First-principles data

According to GGA-PBEsol, Pb2ZrHfBa4O12 in I4/mmm, No. 139 (remark: doubtful: the cell and its end members may not have kept one structure) has a formation energy referenced to the P4/mmm phases of Ba2ZrPbO6 and Ba2HfPbO6 of -0.245 meV atom⁻¹.

At the GGA-PBE level, Sn2Ni2TiHf(110) surface in Pmn2_1, No. 31 (3.8-Å-thick slab) shows a conduction band minimum below the vacuum level of 4.12 eV.

At the SevenNet-0 (machine-learned potential) level, CdMg3H6F2 in Amm2, No. 38 shows a formation energy per atom of -0.80 eV per atom.

At the r2SCAN meta-GGA level, Al_Si (site 5 of 7) in Si7Ge in Cm, No. 8 (doped with 14.3% aluminum) shows a unit-cell parameter a of 14.70 Å, a b-axis lattice constant of 3.837 Å, a c-axis lattice parameter of 6.710 Å, an average nearest-neighbor distance at the 4-coordinate dopant site of 2.449 Å and a volume change per atom of 3.268 %.

According to GGA-PBE, neutral V_In (site 1 of 2) in Al5In2P7 in Cm, No. 8 (42-atom supercell) (remark: doubtful: the moment doesn't fit the electron count, so bands are partly filled on this k-mesh) has a net spin magnetic moment per cell of 1.22 μB and a largest single-site spin moment (m_max) of 0.300 μB.

According to PBE0@PBE, GaAl2In3N6(010) surface in Cm, No. 8 (10.0-Å-thick slab) has a theoretical E_g of 2.48 eV.

According to GGA-PBEsol, ZrN(10-10) surface in P6_3/mmc, No. 194 (11.0-Å-thick slab) has an average distance from each atom to its closest neighbor of 2.241 Å, a vertical distance between the film's topmost and bottommost nuclei of 9.481 Å and a minimum interatomic distance of 2.170 Å.

At the GGA-PBEsol level, neutral V_C (site 1 of 2) in SnC in P6_3mc, No. 186 (tin-rich, 32 atoms/cell) shows an E_form of 1.91 eV.

According to PET-OMat-S (machine-learned potential), Zn2Mg in Cmcm, No. 63 (remark: doubtful: the cell and its end members may not have kept one structure) has a mixing energy relative to Zn and Mg in the P63/mmc structure of -63.04 meV atom⁻¹.

According to rev-vdW-DF2, a 2D sheet of C in R-3m, No. 166 (3-layer) has an average distance from each atom to its closest neighbor of 1.423 Å, a separation of the outermost nuclei along the surface normal of 6.917 Å and an average interlayer spacing of 3.458 Å.

According to GGA-PBE, Al3Cu2(10-11) surface in R-3m, No. 166 (9.8-Å-thick slab) has a WF of 4.23 eV.

According to GGA-PBE, PtGe2(001) surface in Pnnm, No. 58 (4.4-Å-thick slab) has an average DOS within approximately ±0.2 eV of the Fermi level of 0.462 states/eV per atom.

At the GGA-PBE level, Hg8ZnS3Te6 in P31m, No. 157 shows a cell volume per atom of 32.5 A^3/atom.

At the DFT-LDA level, Sn2Mo(0001) surface in P6_222, No. 180 (7.4-Å-thick slab) shows a surface energy of 1.37 J m-2.

At the HSE06 hybrid DFT level, cubic BAs shows a theoretical E_g (direct) of 4.106 eV. Measurements on it find a smallest direct gap of 4.12 eV (298 K, ellipsometry).

According to GGA-PBEsol, B_Si in Ge7Si in Amm2, No. 38 (1 of 4 replaced) has a unit-cell parameter a of 3.961 Å, a b-axis lattice constant of 7.929 Å, a c-axis lattice parameter of 11.18 Å, an average nearest-neighbor distance at the 4-coordinate dopant site of 2.139 Å and a volume change per atom of -2.711 %.

At the r2SCAN+rVV10 level, RuMnP2(010) surface in Pmc2_1, No. 26 (12.2-Å-thick slab) shows a theoretical E_g of 0.00 eV.

At the MACE-MPA-0 (machine-learned potential) level, a neutral Ti vacancy in HfTiSi4 in Amm2 (30-atom cell, from the pure elements) shows an E_form of 3.29 eV.

According to WC, AlGaP2 in P3m1, No. 156 has an average electron effective mass of 0.27 m₀.

According to r2SCAN meta-GGA, Ta2HfC3(001) surface in Immm, No. 71 (9.6-Å-thick slab) has a WF of 4.28 eV.

According to WC, TiSnSrBaO6 in F-43m, No. 216 (remark: doubtful) has a reciprocal of the direction-averaged inverse hole effective mass of 1.102 m₀.

At the PET-OMat-S (machine-learned potential) level, Nb2Ta2As4Sb3P in Cm, No. 8 shows a formation energy per atom of -0.31 eV per atom.

According to PBE+D3(BJ), a 2D sheet of In2SeS in Cm, No. 8 (1 ML) has a formation energy per atom of -0.48 eV per atom.

At the GGA-PBEsol level, a neutral B interstitial in CsCl-type RuSi in Pm-3m (32-atom cell) shows an average DOS within approximately ±0.4 eV of the Fermi level of 0.273 states/eV per atom.

According to r2SCAN meta-GGA, antifluorite SnMg2(111) surface in Fm-3m, No. 225 (15.7-Å-thick slab) has a surface energy of 0.51 J m-2.

According to GGA-PBEsol, Cu2Ni2Co in I4/mmm, No. 139 has a cell volume per atom of 10.7 A^3/atom.

According to GGA-PBEsol, spinel Rh2CoO4 has a largest single-site spin moment (m_max) of 2.202 μB. Measurements on it find an ordered moment of 3.11 μB (cubic spinel, for Co, 4 K, neutron powder diffraction).

At the r2SCAN meta-GGA level, cubic SrF2(311) surface in Fm-3m, No. 225 (10.6-Å-thick slab) shows a theoretical E_g (direct) of 6.186 eV.

According to GGA-PBEsol, the (11-20) surface of Ga2Al3AsSb4 in R3m (6.4 Å film) has a surface energy of 0.63 J m-2.

According to AM05, a 2D sheet of GaIn3Se4 has a reciprocal of the direction-averaged inverse hole effective mass of 3.869 m₀.

At the GGA-PBEsol level, Ga3As2Sb(010) surface in Imm2, No. 44 (18.6-Å-thick slab) shows a theoretical E_g (direct) of 0.487 eV.

At the GGA-PBE level, WMo2Re2S10 in Cm (remark: doubtful: it includes the strain energy of another functional's geometry) shows a formation energy per atom of -0.70 eV per atom.